At the PBEsol level, a (100)-oriented surface of rutile O$_2$V (space group P4$_2$/mnm, #136) (11.3 Å film) shows a mean distance to the nearest neighbour of 1.842 Å, a distance between the film's outermost nuclei of 11.03 Å and a shortest distance between two atoms of 1.743 Å. According to rev-vdW-DF2, tin substituting for gallium (Sn$_\text{Ga}$) in BGaP$_2$ (space group R3m, #160) (1 in 7) has a calculated widest gap near the Fermi level of 0.310 eV and a calculated gap between filled and empty levels of 0.000 eV. According to PBEsol, lead substituting for gallium (Pb$_\text{Ga}$) in GaN (1 in 18) has a substitution energy of 4.24 eV. According to LDA, V4ON3 (space group Pm-3m) has a bulk modulus of 351 GPa. According to PET-OMat-S (machine-learned potential), Al$_4$N$_3$P (space group P$\bar{4}$3m, #215) has a bulk modulus of 155 GPa. At the PBEsol level, C$_3$GeSi$_4$ (space group P$\bar{4}$m2, #115) shows a density of states within about 0.4 eV of the Fermi level of 0.174 states/eV per atom. In the lab, undoped HfS0.5Se1.5 (alloy, P-3m1) shows a band gap of 1.35 eV (300 K, optical absorption edge). At the PBE0@PBE level, a neutral sulfur-on-hafnium antisite defect (S$_\text{Hf}$) (next to 6 Se) in ordered HfS$_{0.5}$Se$_{1.5}$ (space group P3m1, #156) (24-atom cell) shows a calculated widest gap near the Fermi level of 1.730 eV and a calculated gap between filled and empty levels of 1.730 eV. According to LDA, a 2D sheet of PtTe (space group R$\bar{3}$m, #166) (2 layers) has a density of states within about 0.2 eV of the Fermi level of 0.467 states/eV per atom. Experiment gives OSn (P4/nmm) an ionisation energy of 4.65 eV (film, p-type, measured in air, photoelectron spectroscopy in air). According to vdW-DF-C09, a 2D sheet of α-OSn (space group P4/nmm, #129) (2 layers) has an ionization energy of 4.42 eV. According to PBEsol, a (11$\bar{2}$0)-oriented surface of O$_3$ScY (space group P3m1, #156) (3.5 Å film) has an electron affinity of 1.91 eV. According to PBE, CuNi$_3$ (space group I4/mmm, #139) has a density of states within about 0.2 eV of the Fermi level of 1.247 states/eV per atom, a mean Fermi velocity of 2.113 10⁵ m/s, a spin polarisation near the Fermi level of -68.40 % and a largest spin moment on one atom of 0.557 μB. At the PBE level, a (11$\bar{2}$0)-oriented surface of BeCdSeTe (space group P3m1, #156) (12.5 Å film) shows an electron affinity of 3.91 eV.